BiNa₂SbO₄ (C2, #5), C2 order with 67% unlike pairs by MACE-MPA-0+D3(BJ) (machine-learned potential) → volume 15.2 A^3/atom
Zn₂HgS₃ (P3m1, #156), -0.5% biaxial strain in the (0001) plane by PET-MAD-S 1.6 (machine-learned potential) → volume 21.5 A^3/atom
ordered PbS₀.₅Se₀.₅ (R-3m, #166) by DFT-PBE → volume 28.5 A^3/atom
HfTiIr2Si4 (Pm), at 3 GPa by MACE-MPA-0 (machine-learned potential) (remark: doubtful: it relaxed to a cell whose proportions differ from the given one's by over 8%) → volume 14.5 A^3/atom
ilmenite NaSbO₃ (R-3, #148), +0.5% biaxial strain in the (0001) plane by DFT-PBEsol → volume 13.3 A^3/atom; vs measured: unstrained NaSbO3 (R-3): volume = 12.92 Å³/atom (diffraction)
MnCo2Ni (Pmma), +2% uniaxial strain along [010] by MEAM (force field) → volume 11.3 A^3/atom
cubic K2SnBr6 (Fm-3m), -1.6% biaxial strain in the (001) plane by DFT-PBEsol → volume 31.8 A^3/atom
In₆PAs₂Sb₃ (Pm, #6) by DFT-PBEsol → volume 30.8 A^3/atom